Simulation summary

monoclinic SnGeSi₄N₈ (space group Pm, No. 6), -2.4% uniaxial strain along [100] | PBE | average volume per atom 12 Å³ per atom
C15 NbCo2 (space group Fd-3m) | PET-OMat-S (machine-learned potential) | average volume per atom 13 Å³ per atom [lab value: volume = 12.95 Å³/atom (diffraction)]